GeMgN₂ (P3m1) by vdW-DF-C09 (remark: doubtful: it includes the strain energy of another functional's geometry) => energy of formation -0.6 eV/atom
ordered Ge₁.₅SnSi₀.₅N₄ (Pm) by HSE06@PBE => theoretical band gap 2.6 eV
HfTiSe4 (P-3m1) by optB88-vdW => energy of formation -1.3 eV/atom
MgZnSiO4 (Imma) by PBE+D3 => energy of formation -2.4 eV/atom
ordered W₀.₅Mo₀.₅Se₂ (P6̄m2), point defect W(Mo)⁰, 24 atoms per supercell, pure elements as reference by PBE+D3(BJ) => defect formation energy 0.3 eV
Mo₃Se₄Te₂, isolated sheet by WC => electron affinity 3.7 eV
wurtzite InSb by DFT-PBEsol => volume 35 Å³/atom; vs experimental value: InSb (F-43m): volume = 33.85 Å³/atom (diffraction)
CuScSe₂ (I4̄2d), (1 1 0) surface, 4.0 Å slab by rev-vdW-DF2 (remark: doubtful: it includes the strain energy of another functional's geometry) => surface energy 0.3 J/m2